Calculated properties

[HSE] rhombohedral Li2Pb2Te3 [R-3m]: computed direct gap E_g^dir = 1.71 eV
[HSE] monoclinic Na2TiSe2S [C2/c]: computed direct gap E_g^dir = 1.76 eV
[HSE] h-BN [P63/mmc]: computed direct gap E_g^dir = 5.97 eV [experiment: BN (hexagonal (layered), P63/mmc): smallest direct gap = 6.42 eV (film, 300 K, photocurrent excitation spectroscopy)]
[HSE] cubic Mn3GeS4 [Pm-3m]: computed direct gap E_g^dir = 0.33 eV